LDA run on Ta2Co (I4/mcm), (101) facet, 9.7 Å thick film finished: work function φ = 4.54 eV
RPBE run on tungsten disulphide (WS2), P replacing S in a sheet, 1/24 substitution (remark: doubtful) finished: work function φ = 5.55 eV
r2SCAN+D3(BJ) run on WMoTe4 (Pmn2_1), 2D sheet, 2-layer-thick film finished: work function φ = 4.67 eV
PBE+D3(BJ) run on W3MoTe7Se (Pm), 2D sheet, 2-layer-thick film (remark: doubtful) finished: work function φ = 4.32 eV
revPBE run on ε-dititanium nitride, (001) facet, 6.0 Å thick film finished: work function φ = 2.42 eV
LDA run on zinc-blende niobium mononitride (F-43m), (110) facet, 8.4 Å thick film finished: work function φ = 4.49 eV; vs lab value: NbN (phase not stated): work function = 3.92 eV
PBEsol run on L11 PtPd (R-3m), (11-20) facet, 9.6 Å thick film finished: work function φ = 5.12 eV
PBEsol run on pyrite-type palladium diselenide, (100) facet, 12.4 Å thick film finished: work function φ = 4.91 eV; vs lab value: PdSe2 (puckered pentagonal layered, Pbca): work function = 4.88 eV (film, 20 layers, Kelvin probe force microscopy)
r2SCAN run on PaPt3 (P6_3/mmc), (0001) facet, 7.5 Å thick film finished: work function φ = 4.19 eV
PBE run on In2Al5 (C2/m), (100) facet, 8.9 Å thick film finished: work function φ = 3.86 eV
PBEsol run on AuO2 (I41/amd), (001) surface, 7.1 Å film finished: work function φ = 6.46 eV
PBEsol run on Pt3S2Se4 (C2/m), (010) surface, 5.6 Å film finished: work function φ = 5.38 eV
PBE run on Mo6C5 (C2/m), (110) facet, 8.9 Å thick film finished: work function φ = 4.06 eV
r2SCAN run on FeCo2, film with its surfaces parallel to the (001) planes, ~8 Å thick ({0001} of the parent hexagonal lattice) finished: work function φ = 5.03 eV
PBEsol run on FeNiTlS2 (I-4m2), (100) facet, 5.5 Å thick film (remark: not the ground state) finished: work function φ = 4.39 eV
LDA run on Ta2VC3 (Immm), (001) facet, 13.7 Å thick film finished: work function φ = 4.36 eV
PBEsol run on Nb2CrMnP2 (Pmn2_1), (100) facet, 7.0 Å thick film finished: work function φ = 4.29 eV
PBEsol run on RuAsN (Pmn2_1), (100) facet, 4.2 Å thick film finished: work function φ = 4.62 eV
PBEsol run on hexagonal tungsten mononitride (P-6m2), (11-20) facet, 7.1 Å thick film finished: work function φ = 4.56 eV; vs lab value: WN (phase not stated): work function = 5 eV
PBEsol run on lanthanum aluminum germanide (LaAlGe), film with its surfaces parallel to the (110) planes, around 8 angstroms thick, outermost aluminum swapped out for indium finished: work function φ = 3.70 eV
vdW-DF-cx run on SnSi2 (I4/mmm), (110) facet, 11.8 Å thick film finished: work function φ = 4.16 eV
RPBE run on Hf2CrN3 (P-3m1), (10-10) surface, 5.5 Å film finished: work function φ = 2.97 eV
r2SCAN run on B2 SiCo, (110) facet, 9.8 Å thick film (remark: doubtful) finished: work function φ = 4.85 eV; vs lab value: SiCo (P213): work function = 4.87 eV (polycrystal)
LDA run on NbWS2Se2 (Cm), sheet, 1 layer (remark: doubtful) finished: work function φ = 5.72 eV